CdFe2O4 (Fd-3m, No. 227), temperature: 300, grain: 50 by Boltzmann equation in PET-OMat, on a structure that the potential relaxed and DFT didn't -> share of the lattice thermal conductivity that is tunnelling between modes at 300 K by the Boltzmann equation in a learned potential 6.31 %, share of the heat-carrying phonons' scattering that is by four-phonon collisions at 300 K by the Boltzmann equation in a learned potential 4.4 %, free path beyond which half of the heat is carried at 300 K by the Boltzmann equation in a learned potential 59.5 nm, lattice thermal conductivity along a at 300 K by the Boltzmann equation in a learned potential 9.47 W/(m K), lattice thermal conductivity along b at 300 K by the Boltzmann equation in a learned potential 9.47 W/(m K), lattice thermal conductivity along c at 300 K by the Boltzmann equation in a learned potential 9.47 W/(m K)
calcite-type ScBO3 (R-3c), temperature: 300, grain: 20 by Boltzmann equation in PET-MAD, on a structure that the potential relaxed and DFT didn't -> share of the lattice thermal conductivity that is tunnelling between modes at 300 K by the Boltzmann equation in a learned potential 2.65 %, share of the heat-carrying phonons' scattering that is by four-phonon collisions at 300 K by the Boltzmann equation in a learned potential 6.0 %, free path beyond which half of the heat is carried at 300 K by the Boltzmann equation in a learned potential 29.3 nm, lattice thermal conductivity along a at 300 K by the Boltzmann equation in a learned potential 16.10 W/(m K), lattice thermal conductivity along b at 300 K by the Boltzmann equation in a learned potential 16.10 W/(m K), lattice thermal conductivity along c at 300 K by the Boltzmann equation in a learned potential 17.06 W/(m K); vs experiment: thermal conductivity = 23 W/(m K) (along c, 300 K, absolute steady-state longitudinal heat flow)
Bi2InO6 (P42/mnm, No. 136) by r2SCAN meta-GGA -> density 8.28 g/cm³, energy above competing phases 41 meV/atom, cohesive energy 3.88 eV/atom, states at Fermi level 0.18 per eV per atom
Pd5Ag3Au4 (Pmm2, No. 25), (0 0 1) surface by r2SCAN meta-GGA -> surface energy 1.31 J/m²
MoO3 (R3, No. 146), temperature: 900, bands: hse06, carriers: electrons, doping: 19 by r2SCAN's bands fitted to HSE06's (with spin-orbit coupling) -> band gap of the bands used, in HSE06 with spin-orbit coupling 3.36 eV
TlGaAl2As4 (I-4) by r2SCAN+rVV10 -> shear modulus 38 GPa, Young's modulus 97 GPa
ThCu2P2 (P-3m1) by r2SCAN+rVV10 -> magnetic moment 0.00 μB per atom
Ta2GaC MAX phase (P63/mmc) by r2SCAN meta-GGA -> shear modulus 122 GPa, Young's modulus 307 GPa